First-principles data

## CdZnSSe (Pmm2), neutral Cd interstitial, 32-atom cell
HSE06@PBE results
calculated widest band gap in the vicinity of the Fermi level: 1.130 eV
calculated electronic gap between occupied and empty levels: 1.130 eV
expt.: Cd0.5Zn0.5S0.5Se0.5 (wurtzite, P63mc): band gap 2.45 eV (film, 300 K, optical transmission)

## MnP-type WP (Pnma), (001) surface, 6.3 Å film
DFT (PBEsol) results
vacuum work function: 4.93 eV

## Ag2AlInW4O16 (P2, monoclinic)
HSE03 results
calculated electronic band gap: 3.06 eV

## InGaPAs (P3m1, trigonal), Zn(Ga) center (next to 4 As), 1/9 substitution
DFT (PBE) results
remark: doubtful: it includes the strain energy of another functional's geometry
ΔE_sub: 0.86 eV

## O3-NaRhO2 (R-3m, rhombohedral), (11-20) surface, 4.7 Å thin film
DFT (PBEsol) results
vacuum work function: 3.64 eV

## Ga2AlAs2Sb (P3m1, trigonal), (11-20) surface, 4.1 Å thin film
DFT (PBEsol) results
VBM depth below vacuum: 5.22 eV

## rocksalt TaC
DFT (PBE) results
density of states within about 0.4 eV of the Fermi energy: 0.316 states/eV per atom

## 6H-ZnS, (10-10) surface, 7.5 Å thin film
revPBE+D3 results
VBM depth below vacuum: 4.67 eV
expt.: ZnS (phase not stated): ionisation energy 7.5 eV